According to HSE06 hybrid DFT, Na2BeTe2 (Ibam) has a computed band gap of 3.0 eV. At the r2SCAN+rVV10 level, Ba₂NI (P3̄m1) shows a computed band gap of 1.6 eV. At the an optimally tuned hybrid with spin-orbit coupling level, AcMgGeH (P6̄m2) shows a computed band gap of 0.9 eV. At the HSE06 hybrid DFT level, rock-salt BaTe (Fm-3m) shows a computed band gap of 2.3 eV. At the r2SCAN meta-GGA level, Ba[BO(OH)₂]₂ (C2/m) shows a computed band gap of 5.6 eV. According to HSE06 hybrid DFT, thallium monochloride (TlCl) (Pm3̄m) has a computed band gap of 2.7 eV. Experimentally, it has a band gap of 3.25 eV (CsCl structure, 4.2 K, indirect, X6+ to R6-). At the HSE06 hybrid DFT level, NaGeP (R3m) shows a computed band gap of 1.1 eV. At the HSE06 hybrid DFT level, CaBi₂O₄ (I4/mmm) shows a computed band gap of 1.5 eV. According to HSE06 hybrid DFT, Cu3Ga5As2Se6 (P-42m) has a computed band gap of 1.1 eV. According to HSE06 hybrid DFT, KCdP (P4/nmm) has a computed band gap of 1.3 eV. According to HSE06 hybrid DFT, ZnUO4 (Imma) has a computed band gap of 3.7 eV. According to r2SCAN meta-GGA, Lu₄MgNi (F4̄3m) has a computed band gap of 0.0 eV. At the G0W0 with spin-orbit coupling level, Rb₃Mg₂Cl₇ (I4/mmm) shows a computed band gap of 8.1 eV. According to HSE06 hybrid DFT, Cs₆Tl₄Ca₅Cl₂₀ (Imm2) has a computed band gap of 4.2 eV. At the HSE06 hybrid DFT level, K₂BaO₂ (P3̄m1) shows a computed band gap of 3.8 eV. According to G0W0 with spin-orbit coupling, Lu₄Nb₃VO₁₆ (P1) has a computed band gap of 5.0 eV. At the HSE06 hybrid DFT level, PbFCl-type calcium fluoride bromide (P4/nmm) shows a computed band gap of 6.5 eV. At the G0W0 with spin-orbit coupling level, YAs₂O₄I (Amm2) shows a computed band gap of 3.5 eV. According to HSE06 hybrid DFT, BeSn(PO4)2 (P-4) has a computed band gap of 5.0 eV. At the DD-r2SCANH with spin-orbit coupling level, Sn₂SeI₂ (R3̄m) shows a computed band gap of 1.1 eV. At the r2SCAN+D4 level, Ge(NH₃)Br₂ (Cm) shows a computed band gap of 3.3 eV. According to HSE06 hybrid DFT, rhodium triiodide (RhI₃) (P1̄) has a computed band gap of 1.3 eV. Experiment gives RhI3 (C2/m) an optical gap of 1.2 eV (powder). At the HSE06 hybrid DFT level, Na₂CuBN₂ (I4/mmm) shows a computed band gap of 2.5 eV. According to HSE06 hybrid DFT, Cd₆Ti₆TeO₂₀ (P1) has a computed band gap of 3.3 eV. At the GW (G0W0 from r2SCAN) level, IrSCl (Pmmn) (start: r²SCAN) shows a computed band gap of 1.0 eV. According to HSE06 hybrid DFT, Zn2TiO4 (P4122) has a computed band gap of 4.2 eV. Experimentally, Zn2TiO4 (cubic inverse spinel, Fd-3m) has an optical gap of 3.44 eV (direct Tauc plot, phase assigned within multiphase powder, diffuse reflectance Tauc plot). According to r2SCAN+rVV10, LiBCl₄ (I4̄) has a computed band gap of 6.6 eV. At the HSE06 hybrid DFT level, ZrIBr (P21/m) shows a computed band gap of 0.7 eV. At the HSE06+D3 level, Si₃H₂S (C2/m) shows a computed band gap of 1.9 eV. At the DD-r2SCANH with spin-orbit coupling level, CaLa₂SnO₆ (R3̄) shows a computed band gap of 6.9 eV. At the r2SCAN meta-GGA level, Na₅LaW₄O₁₆ (I4₁/a) shows a computed band gap of 4.7 eV. At the HSE06 hybrid DFT level, Li₂Zn₂SiTe₅ (C2) shows a computed band gap of 2.4 eV.